DFT results

We ran GGA-PBE on tetragonal Ni3Fe in I4/mmm and found that its net magnetic moment is 1.13 μB per atom. In experiments on Fe0.25Ni0.75 (Pm-3m), the saturation moment per atom is 1.22 μB (single crystal, 300 K, atomically ordered, volume magnetization).

We ran r²SCAN on orthorhombic CaFe2Ta2O9 in Cmc21 and found that its net magnetic moment is 0.00 μB per atom.

We ran GGA-PBE on tetragonal Mn3Fe3GaGe in P4mm (+1.5% equibiaxial strain in (001)) and found that its net magnetic moment is 1.50 μB per atom.

We ran GGA-PBE on rhombohedral Cs2Ni3ZrF12 in R-3m (remark: doubtful) and found that its net magnetic moment is 0.33 μB per atom.

We ran DFT-LDA on trigonal Cu2ZnSnO4 in P-3m1 (under an applied pressure of 4 GPa) and found that its net magnetic moment is 0.06 μB per atom.

We ran GGA-PBEsol on trigonal Mn2SSe in P3m1 (in the Zn2SSe lattice) and found that its net magnetic moment is 2.30 μB per atom.

When W2V2Se3Te5 in P3m1 (spins alternating (0001) planes) is calculated with GGA-PBEsol, the net magnetic moment is 0.00 μB per atom.

When orthorhombic Fe2RuPd in Pmmm is calculated with GGA-PBEsol, the net magnetic moment is 1.07 μB per atom.

When cubic PbFe2SnO6 in Fm-3m is calculated with GGA-PBE, the net magnetic moment is 0.69 μB per atom.

We ran GGA-PBEsol on fcc Co and found that its net magnetic moment is 1.63 μB per atom. Experimentally, it has a saturation moment per atom of 1.7 μB (close-packed cubic).

We ran r²SCAN on KVH3 in Pm-3m and found that its net magnetic moment is 0.00 μB per atom.

We ran GGA-PBEsol on hexagonal Rh3Co3Al2 in P-6m2 (remark: doubtful) and found that its net magnetic moment is 0.67 μB per atom.

We ran GGA-PBE on FeSi-type MnSi and found that its net magnetic moment is 0.49 μB per atom. In experiments on MnSi (P213), the saturation moment per atom is 0.2 μB (below Curie temperature).

When rhombohedral FeAg in R-3m is calculated with GGA-PBE, the net magnetic moment is 1.41 μB per atom.

We ran GGA-PBEsol on cubic VNiSi in F-43m and found that its net magnetic moment is 0.29 μB per atom.

When rhombohedral Cs4CdNi3F12 in R-3m is calculated with r²SCAN, the net magnetic moment is 0.30 μB per atom.

We ran PBE+U on monoclinic PbFe2O3 in P21/m and found that its net magnetic moment is 0.00 μB per atom.

When NaCl-type NdO is calculated with rSCAN, the net magnetic moment is 1.79 μB per atom.

When MnSn2 in I4/mcm is calculated with GGA-PBEsol, the net magnetic moment is 0.66 μB per atom.

When tetragonal HMnO2 in I4/m is calculated with GGA-PBEsol, the net magnetic moment is 1.00 μB per atom.

When hexagonal perovskite RbNiCl3 is calculated with r²SCAN, the net magnetic moment is 0.40 μB per atom.

We ran r²SCAN+rVV10 on MoSn3S8 in R-3m (-1.2% biaxial strain in the (11-20) plane) and found that its net magnetic moment is 0.17 μB per atom.

We ran r²SCAN on antiperovskite Fe3RhN in Pm-3m (-0.5% biaxial strain in the (001) plane) and found that its net magnetic moment is 1.92 μB per atom. As measured, unstrained Fe3RhN (Pm-3m) has a saturation moment per atom of 1.66 μB (powder, saturation magnetisation).

We ran GGA-PBEsol on orthorhombic CoAl in Pmm2 and found that its net magnetic moment is 0.40 μB per atom.

When monoclinic Li7Mn4CoO12 in C2 is calculated with rSCAN (remark: not the ground state), the net magnetic moment is 0.58 μB per atom.

When VO2(B) in C2/m (-0.8% equibiaxial strain in (001)) is calculated with GGA-PBE, the net magnetic moment is 0.33 μB per atom.

When orthorhombic Cr3SiO8 in Pmmm ([001] axis strained uniaxially by +1.6%) is calculated with GGA-PBEsol, the net magnetic moment is 0.50 μB per atom.

We ran GGA-PBE on CoZnTe2 in R3m and found that its net magnetic moment is 0.48 μB per atom.

We ran GGA-PBEsol on cubic perovskite SrCoO3 in Pm-3m and found that its net magnetic moment is 0.48 μB per atom. In experiments on it, the net moment is 0.5 μB/atom (on a bulk sample).

We ran LDA (VWN) on perovskite EuTiO3 in Pm-3m and found that its net magnetic moment is 1.37 μB per atom. Experiment gives EuTiO3 (perovskite, slightly tetragonal at low temperature, I4/mcm) a saturation moment per atom of 1.346 μB (powder, SQUID magnetometry).

We ran GGA-PBEsol on La3Mn3Al2C2 in P-4m2 (at 4 GPa) and found that its net magnetic moment is 0.69 μB per atom.

When monoclinic Na2MnO3 in C2/m is calculated with GGA-PBEsol (remark: not the ground state), the net magnetic moment is 0.50 μB per atom.